Computed values

Task: estimate the PET-OMat-S (machine-learned potential) result for NiZnTe [F-43m].
Answer: polycrystalline longitudinal elastic wave velocity vl 3.949 km s⁻¹, shear sound speed (polycrystalline) 1.707 km s⁻¹ and ΘD (elastic) 218.7 K

Q: What does DFT-HSE06 give for As1 Mg1 Pt1 [F-43m]?
A: The electronic density of states near the Fermi level (within about 0.2 eV) is 0.362 states/eV per atom, the Fermi-surface average of vF is 8.358 10⁵ m/s, the Hill shear modulus is 31.74 GPa, the Young's modulus (Voigt–Reuss–Hill average) is 86.98 GPa, the C11 is 145.7 GPa and the C12 is 94.49 GPa.

Task: estimate the DFT-HSE06 result for Sr4BrCl7 [Pm].
Answer: calculated VBM–CBM gap 6.40 eV

Task: estimate the r²SCAN+D3(BJ) result for Br1 Na1 O6 Ra2 [Fm-3m] (remark: without LO-TO splitting).
Answer: highest-frequency Γ mode without LO–TO splitting 631 cm-1

Task: estimate the DFT-PBEsol result for Ag2 Hg1 S2 Se2 Si1 [Fmm2].
Answer: Hill shear modulus 16.27 GPa, Young's modulus (Voigt–Reuss–Hill average) 44.83 GPa, ν (Hill average) 0.378, polycrystalline longitudinal elastic wave velocity vl 3.742 km s⁻¹, shear sound speed (polycrystalline) 1.657 km s⁻¹ and ΘD (elastic) 194.8 K

Q: What does vdW-DF3-opt1 give for Cd1 Pt1 W1 [P4/nmm]?
A: The volume per atom is 16.7 Å³ per atom.

Q: What does HSE12s give for Bi1 In1 Na2 Te4 [P2/m]?
A: The calculated direct band gap is 1.012 eV and the reciprocal of the direction-averaged inverse hole effective mass is 0.556 m0.

Experimentally, unstrained FeSi2 (Cmce) has a density of 4.74 g/cm³. Experimentally, unstrained FeSi2 (γ, cubic CaF2 type, Fm-3m) has a = 5.43 Å (metastable phase).
Q: What does DFT-r2SCAN give for gamma-FeSi2 (-0.5% biaxial strain in the (111) plane)?
A: The length of lattice vector a is 5.337 angstrom, the mass density is 4.894 g/cm^3, the average distance from each atom to its closest neighbor is 2.310 angstrom, the smallest first-neighbour distance of iron is 2.310 angstrom, the longest Fe–X distance (X = first-shell neighbor) is 2.314 angstrom and the out-of-plane strain ε⊥ for the (111) orientation is 0.648 %.

Task: estimate the PET-OMat-S (machine-learned potential) result for Zn4TaNbN6 [C2].
Answer: lowest optical phonon frequency at Γ (imaginary shown as negative) 61.52 cm-1

Task: estimate the DFT-HSE06 result for As1 Ca2 Mg1 P1 [Cmc2_1] (+1.6% biaxial strain in the (010) plane).
Answer: calculated direct band gap 2.240 eV

Experiment gives TiTe2 (P-3m1) a volume of 26.76 Å³/atom (diffraction).
Task: estimate the r²SCAN+D3(BJ) result for 1T-TiTe2 [P-3m1].
Answer: volume per atom 27.0 Å³ per atom

Q: What does DFT-HSE06 give for delafossite AgAlO2 [R-3m]?
A: The calculated direct band gap is 4.169 eV.

Task: estimate the r²SCAN+D3(BJ)-ATM result for Ag1 Na1 Nb6 O16 [C2].
Answer: one-third of the trace of the high-frequency dielectric tensor 5.405 and n_avg (long-wavelength limit, mean over directions) 2.325

Q: What does PET-MAD-S 1.6 (machine-learned potential) give for Rb2NaIrCl6 [I4/m]?
A: The B0 is 27 GPa.

Q: What does DFT-r2SCAN give for 2H-YCuO2 (+1% biaxial strain in the (0001) plane, other dimensions held)?
A: The lowest optical phonon frequency at Γ (imaginary shown as negative) is 41.19 cm-1, the one-third of the trace of the high-frequency dielectric tensor is 4.602, the n_avg (long-wavelength limit, mean over directions) is 2.145 and the birefringence (ne − no) is -0.153.

Q: What does r²SCAN+SOC give for Ba4ZnCd [Cmmm] (-4.5% biaxial strain in the (001) plane, other dimensions held)?
A: The calculated VBM–CBM gap is 0.00 eV.

Task: estimate the DFT-r2SCAN result for Mo1 S2 Se2 V1 [P3m1] (at 3 GPa).
Answer: calculated VBM–CBM gap 0.00 eV

Task: estimate the DFT-PBEsol result for BaCaCuAg [Amm2] (remark: without LO-TO splitting).
Answer: highest-frequency Γ mode without LO–TO splitting 155 cm-1

Task: estimate the DFT-PBEsol result for Mg2 S1 Te3 Zn2 [Pmm2] (remark: doubtful).
Answer: static relative permittivity 9.9

Q: What does DFT-r2SCAN give for Mg1 O3 Zn2 [I4/mmm] (-0.8% biaxial strain in the (001) plane)?
A: The length of lattice vector a is 2.984 angstrom, the c-axis length is 12.85 angstrom, the mass density is 5.894 g/cm^3, the average distance from each atom to its closest neighbor is 2.110 angstrom, the smallest first-neighbour distance of zinc is 2.110 angstrom and the longest Zn–X distance (X = first-shell neighbor) is 2.159 angstrom.

Task: estimate the PET-OMat-S (machine-learned potential) result for MoPd8 [I4/mmm].
Answer: E_form -0.12 eV per atom

Q: What does DFT-PBEsol give for Al1 La1 Pt1 Si2 [I4mm] (remark: without LO-TO splitting)?
A: The highest-frequency Γ mode without LO–TO splitting is 377 cm-1.

Task: estimate the SevenNet-0 (machine-learned potential) result for Mg2 Se2 Te5 Zn5 [R3m].
Answer: Hill shear modulus 15.86 GPa, Young's modulus (Voigt–Reuss–Hill average) 42.36 GPa, C11 67.35 GPa, C12 31.62 GPa, C13 28.45 GPa and C33 74.46 GPa

Task: estimate the DFT-HSE06 result for HfZr3N [Pm-3m].
Answer: electronic density of states near the Fermi level (within about 0.2 eV) 0.729 states/eV per atom